Computed values

Ca3Zn2As2H4 (R-3m) was studied in G0W0 with spin-orbit coupling, where its calculated E_gap equals 1.6 eV.

Within HSE06, LiMoO2(AsO4) (Pna21) is found to have a calculated E_gap of 4.3 eV.

Within HSE06, TiNbSbO6 (P21/c) is found to have a calculated E_gap of 3.1 eV.

Na2InNbS4 (I-42m) was studied in r²SCAN+rVV10, where its calculated E_gap equals 1.5 eV.

Measurements on Mo2BC (Cmcm) find a band gap of 0 eV (a metal, no gap). Mo2BC (Cmcm) was studied in r²SCAN+rVV10, where its calculated E_gap equals 0.0 eV.

strontium sulphate (P21/c) was studied in HSE06, where its calculated E_gap equals 8.1 eV.

YCuS2 (Pnma) was studied in HSE06, where its calculated E_gap equals 2.7 eV.

Tl2CdSe2 (I-42d) was studied in HSE06, where its calculated E_gap equals 1.3 eV.

Within DD-r²SCANH with spin-orbit coupling, RbLaSe2 (R-3m) is found to have a calculated E_gap of 3.6 eV.

Within DD-r²SCANH with spin-orbit coupling, NaCu2NbS4 (P-42m) is found to have a calculated E_gap of 3.3 eV.

beryllium polyphosphate (P43212) was studied in r²SCAN, where its calculated E_gap equals 6.7 eV.

K2S2O5 (P21/m) was studied in HSE06, where its calculated E_gap equals 4.8 eV.

Within DD-RSH-CAM with spin-orbit coupling, Ag2CdTeI2 (Imm2) is found to have a calculated E_gap of 2.5 eV.

In the lab, TiO2 (Pbca) shows a band gap of 3.0 eV (brookite). brookite (titanium(IV) oxide) was studied in HSE06, where its calculated E_gap equals 3.9 eV.

In the lab, GeI2 (P-3m1) shows a band gap of 2.59 eV (optical measurement). 1T-germanium(II) iodide was studied in HSE06, where its calculated E_gap equals 2.6 eV.

Within HSE06, Cu2O2S (I-4) is found to have a calculated E_gap of 2.4 eV.

Ir2TaGa (I4/mmm) was studied in r²SCAN, where its calculated E_gap equals 0.0 eV.

Within r²SCAN, NaI2F (P-6m2) is found to have a calculated E_gap of 0.5 eV.

Within GW (G0W0@r²SCAN), RhBO3 (R-3c) is found to have a calculated E_gap of 2.8 eV.

Within HSE06, Cs2Rb2(N3)3Cl (Pn-3) is found to have a calculated E_gap of 5.1 eV.

Ca2AsH (P4/nmm) was studied in HSE06, where its calculated E_gap equals 1.5 eV.

Experiment gives LaWN3 (R3c) a band gap of 1.2 eV (powder). Within HSE06, lanthanum tungsten nitride (R3c) is found to have a calculated E_gap of 2.0 eV.

Rb2PtP2 (Cmcm) was studied in r²SCAN+rVV10, where its calculated E_gap equals 0.0 eV.

Within HSE06, RbBrCl4 (C2/m) is found to have a calculated E_gap of 3.6 eV.

Within r²SCAN, Sc4Ni3 (I4/mmm) is found to have a calculated E_gap of 0.0 eV.

Within r²SCAN, MgSiF6 (Fm-3m) is found to have a calculated E_gap of 8.6 eV.

When BaNbO2N (alloy, Pm-3m) is measured, the band gap is 1.8 eV (optical absorption edge). Within HSE06, BaNbO2N (P4mm) is found to have a calculated E_gap of 2.7 eV.

Within G0W0 with spin-orbit coupling, CsIrPbH6 (R3m) is found to have a calculated E_gap of 3.3 eV.

Within rev-vdW-DF2, Sb2TeSe2 (Cm) is found to have a calculated E_gap of 0.4 eV.

Ir3CuZn2Al2 (P4/mmm) was studied in r²SCAN, where its calculated E_gap equals 0.0 eV.

Within r²SCAN+rVV10, SrCuSb (P63/mmc) is found to have a calculated E_gap of 0.1 eV.

Experimentally, MgF2 (P42/mnm) has an optical gap of 11.8 eV (single crystal). MgF2 (I41/amd) was studied in HSE06, where its calculated E_gap equals 9.5 eV.